Ge6Hf4Os7 (#229) by r2SCAN => formation energy from the elements -0.50 eV/atom
CdCu2GeSe2Te2 (#5), point defect F_i by a hydrogen-like model (on r2SCAN+rVV10's band mass) (remark: a hydrogen-like estimate) => acceptor level above the VBM 0.04 eV, trap depth of the deepest defect level, relative to the nearest band edge 0.04 eV
MgPdZn2 (I4/mmm) by r2SCAN+rVV10 => B_0 111 GPa
Li5Mn2Fe3O10 (P-1) by r2SCAN+U (on a learned potential's structures, which DFT didn't relax again where its forces were small, with any size correction from that potential's own relaxations) => activation energy for oxygen migration by the vacancy mechanism along the most favourable path 1.49 eV
F6SbTe2 (#2), (001) slab by r2SCAN+rVV10 => surface formation energy 0.21 J m⁻²
Pt3Pu2 (#43) by r2SCAN => net magnetic moment μ 2.06 Bohr magnetons per atom
As4SiSr4 (#218) by HSE06 => calculated E_gap 1.73 eV
Mg2SnGeN4 (Pmn21) by HSE06 => min[E_CB2(k) − E_CB1(k)] for k near the CBM (HSE06, up to 5 eV) 2.00 eV
AgO6TaW (#146) by r2SCAN => formation energy from the elements -2.25 eV/atom
Al2GeTe (#122) by a search for surface states (r2SCAN) (remark: may differ on a face or cut of like energy) => calculated in-gap extent of unoccupied surface states below the bulk CBM 0.49 eV, calculated intrusion of filled surface bands into the bulk gap 0.01 eV, calculated total in-gap energy width of surface states 0.49 eV
AsNa3S3 (#198) by r2SCAN => formation energy from the elements -1.03 eV/atom
Sr2AuBi (Fm-3m) by r2SCAN+rVV10 => formation energy from the elements -0.97 eV/atom
Ga8Rh3Y3 (#71) by r2SCAN => shear elastic modulus 56 GPa, tensile modulus 143 GPa
Mg3O6Te (#146) by r2SCAN => ρ 4.65 g/cc, formation energy with respect to competing phases 10 meV/atom, cohesive energy of the solid 4.77 eV/atom [observed: Mg3O6Te (R-3): density = 4.45 g/cm³ (single crystal, X-ray density, X-ray diffraction)]
1T-HfS2 (P-3m1) by r2SCAN+D4 => ρ 5.89 g/cc, formation energy with respect to competing phases -90 meV/atom [observed: density = 6.03 g/cm³ (hexagonal, theoretical density)]
epsilon-Cu3Sn (#59) by r2SCAN, at 300 K with vibrations => mean atomic volume at room temperature (r²SCAN, lattice vibrations included) 14.29 Å³/atom [observed: volume = 14.05 Å³/atom (diffraction)]
GaMg4Pd (#216) by r2SCAN => B_0 57 GPa
Cl8Mg3Tl2 (#12), point defect S_Cl by r2SCAN+rVV10, against HSE06's band edges => trap depth of the deepest defect level, relative to the nearest band edge 1.85 eV, donor depth below E_c 4.06 eV, acceptor level above the VBM 1.85 eV, classical capture barrier 1.70 eV, acceptor-related emission peak energy 2.42 eV
AsFe15Pt40 (#1) by r2SCAN => maximum local moment m_max 3.46 μB, magnetization 0.89 T, absolute spin polarisation at the Fermi level 50 %, energetic preference for ferromagnetism over the lowest-lying alternative ordering 24 meV per magnetic atom
FeRe3 (#139), (112) slab by r2SCAN (remark: on (112), with the saddle 0.10 eV below the gas) => activation barrier E_a for dissociative adsorption of NH3(g) calculated with the r2SCAN functional 0.00 eV
BaHfO9Si3 (#188) by r2SCAN => ρ 4.54 g/cc, formation energy with respect to competing phases -20 meV/atom, cohesive energy of the solid 6.74 eV/atom
GaSc2Te (#194) by LDA => B_0 75 GPa
L12 AlCu3 (#221), point defect O_i by r2SCAN => single-atom oxygen binding energy in the host 1.17 eV, volume change on inserting one O atom 10.6 Å³, ΔM_tot of the cell on adding one O atom 0.00 μB
Be3Se4Zn (#215), point defect Li_Be by derived from HSE06 and from a hydrogen-like model (on r2SCAN's band mass) => depth of the dopant acceptor level from the nearest band edge 0.19 eV
AlCuPd4 (#12) by r2SCAN => formation energy from the elements -0.49 eV/atom
BaFe4O8Sr (#162), neutral point defect Va_O, μ_O at the O-rich limit by r2SCAN+U => E_form 3.22 eV
Ca2HgSe4Zn (#121), neutral point defect Va_Zn by r2SCAN => vacancy-induced change in total magnetic moment 0.00 μB
GaNi2Y2 (#71) by r2SCAN => B_0 99 GPa
LiGe2N3 (Cmc21) by r2SCAN => ρ 4.86 g/cc, cohesive energy of the solid 4.40 eV/atom
RhScZn (#63) by r2SCAN => ρ 7.14 g/cc, formation energy with respect to competing phases 54 meV/atom, cohesive energy of the solid 4.39 eV/atom, total DOS at the Fermi energy 0.56 per eV per atom
Cd4HgTe5 (#82), neutral point defect Va_Hg by r2SCAN+rVV10 => vacancy-induced change in total magnetic moment 0.00 μB
AgLiO (#139) by r2SCAN+rVV10 => B_0 77 GPa